Compound; Space group; Case; Theory; Remark; Result; lab value
MnFe4Pd2Ni; P4/mmm; -; PET-OMat-S (machine-learned potential); -; compression modulus 182 GPa; -
Be₃HgSe₄ (beryllium mercury selenide); P-43m; -; PBE0; -; calculated Eg 3.30 eV; -
Pb4CdTe5; P-6m2; -; PET-MAD-S 1.6 (machine-learned potential); without LO-TO splitting; ω_max(Γ) 134 cm⁻¹; -
intermetallic AuPb; P2₁/m; on the lattice of AuSn; PBEsol; -; "average nearest-neighbour interatomic distance 2.808 Å; mean Pb-site bond distance (CN = 6) 2.902 Å"; -
pyrochlore Lu₂Mn₂O₇; -; at 4 GPa; TASK; -; maximum atom-resolved spin moment 3.151 μB; -
Sr2TeSe2; I4/mmm; -; MACE-MPA-0 (machine-learned potential); -; min. optical phonon freq. at Γ (imag. as negative) 28.33 cm⁻¹; -
AgLi₂S₂Se₂Ta; Fmm2; -; evGW@r2SCAN; -; calculated Eg 3.11 eV; -
sellaite (magnesium fluoride); -; -1% biaxial strain in the (001) plane; PBEsol; -; volume 10.7 Å³ per atom; unstrained MgF2 (P42/mnm): volume 10.73 Å³/atom (diffraction)